Computed values

LDA predicts that Cd3TeS2 (No. 36) has an atomic volume of 27.1 Å³/atom. LDA gives Pb2Ge2Se3Te (Pm) (remark: doubtful: the gap is so narrow that the bands may be inverted) a conduction-band effective mass of 0.32 mₑ. PBEsol+D3(BJ) predicts that a two-dimensional crystal of ordered In0.5Ga0.5S has a mean 2D Young's modulus of 67.48 N/m. r2SCAN gives Pb2HfSnO6 (P4/mmm) (at 5 GPa) an atomic volume of 13.4 Å³/atom. PBE predicts that In2Sc5N7 (No. 139) ((110) plane strained biaxially by -1%) has an atomic volume of 11.8 Å³/atom. HSE06@PBE predicts that ordered Sn0.5Si0.5O2 (No. 3) (uniaxial strain ∥ [010]: +1.5%) has a theoretical Eg^dir of 4.562 eV. PBE+D3(BJ) predicts that ZrSeTe (No. 186) has a density of 6.118 g/cm^3, a mean NN distance of 2.764 Å, a cell length a of 3.765 Å, a cell length c of 13.16 Å and a Zr-site bond length averaged over the 6 nearest neighbours of 2.805 Å. PBEsol predicts that Cd3ZnS2Se2 (Pm) has a harmonic mean of the directional hole effective masses of 0.210 mₑ. PET-OMAD-S (machine-learned potential) gives ordered Mg0.5Zn0.5Se0.75Te0.25 (No. 6) a frequency of the lowest Γ-point optical mode (negative values denote imaginary frequencies) of 43.89 cm-1. PBE gives cubic perovskite ZrSrO3 (remark: without LO-TO splitting) a highest-frequency Γ mode without LO–TO splitting of 539 cm-1. optB88-vdW gives BeZnSeTe (P3m1) (-0.75% biaxial strain in the (0001) plane) a strain energy Es of 1.145 meV atom⁻¹ and a half-trace of the in-plane stress tensor (compression negative) of -1.121 GPa. r2SCAN gives BP (P-6m2) (+2% biaxial strain in the (0001) plane, other dimensions held) a theoretical band gap Eg of 0.83 eV. Measurements on unstrained BP (F-43m) find a band gap of 2.1 eV. PBEsol predicts that Gd2O3 (No. 115) has a maximum local spin moment of 6.754 μB and an energy relative to the Ia-3 phase of 213.5 meV atom⁻¹. PET-OMat-S (machine-learned potential) predicts that Ni4AgZn5 (P4/mmm) (-1.5% uniaxial strain along [110]) has an atomic volume of 12.8 Å³/atom. PBEsol gives ordered Zr0.5Ti0.5N (No. 12) (C2/m ordering) an atomic volume of 10.6 Å³/atom. HSE06@PBE gives ordered K0.5Na0.5Ta0.5Nb0.5O3 (No. 47) a theoretical Eg^dir of 3.692 eV. HSE06@PBE predicts that ordered Ge0.5Si0.5O2 (No. 173) (at the lattice parameters of SnSiO4) has a theoretical Eg^dir of 5.266 eV. PBE predicts that GeSiCSn (P3m1) has an atomic volume of 19.0 Å³/atom. PET-MAD-S 1.6 (machine-learned potential) gives Sn3PbBa2O9 (No. 123) (under 2.5 GPa) an atomic volume of 13.7 Å³/atom. LDA predicts that NbSnSr2O6 (No. 123) has an electronic DOS in a window of about ±0.2 eV centered on the Fermi energy of 0.405 states/eV per atom. SevenNet-l3i5 (machine-learned potential) gives ordered PbS0.75Se0.25 (No. 65) an atomic volume of 27.8 Å³/atom. PBE predicts that Al4Ni3Co (No. 166) ((0001) plane strained biaxially by -1.5%) has an electronic DOS in a window of about ±0.2 eV centered on the Fermi energy of 0.469 states/eV per atom, a strain energy Es of 6.312 meV atom⁻¹ and a half-trace of the in-plane stress tensor (compression negative) of -5.971 GPa. PBE gives polar orthorhombic ZrO2 an atomic volume of 11.5 Å³/atom. Experiment gives ZrO2 (Pca21) a volume of 11.28 Å³/atom (diffraction). PBE predicts that hcp Mg (P63/mmc) has an electronic DOS in a window of about ±0.2 eV centered on the Fermi energy of 0.407 states/eV per atom and an average band velocity magnitude at EF of 10.15 10⁵ m/s. PBE predicts that ZnCdMgTe3 (No. 156) (under biaxial strain of +1% in the (0001) plane, other dimensions fixed) (remark: doubtful) has a static relative permittivity of 11.2. PET-OMat-S (machine-learned potential) predicts that Al2GaN3 (No. 156) ((10-10) plane strained biaxially by +1.5%) has an atomic volume of 11.3 Å³/atom. LDA (VWN) predicts that SnFe4Ti2C (No. 123) (remark: doubtful) has an electronic DOS in a window of about ±0.2 eV centered on the Fermi energy of 0.331 states/eV per atom. SevenNet-l3i5 (machine-learned potential) predicts that Sb2O3 (No. 164) has an atomic volume of 14.1 Å³/atom. Measurements on Sb2O3 (Fd-3m) find a volume of 17.17 Å³/atom (diffraction). LAK predicts that MnNi (No. 123) (at the lattice parameters of PtMn) has a magnetization M of 0.03 μ_B/atom. MACE-MPA-0 (machine-learned potential) predicts that Pt4WNb3Si4 (No. 6) has an E_form of -0.68 eV atom⁻¹. PET-OMat-S (machine-learned potential) predicts that fluorite-type LuH2 (Fm-3m) (-2% biaxial strain in the (001) plane) has a frequency of the lowest Γ-point optical mode (negative values denote imaginary frequencies) of 1005 cm-1. r2SCAN predicts that Sn2LaKO6 (No. 123) (starting from the monoclinic Cm structure) has a density of 6.346 g/cm^3, a mean NN distance of 2.183 Å, a cell length a of 4.050 Å, a cell length c of 8.158 Å and a minimum nearest-neighbour distance for Sn of 2.003 Å.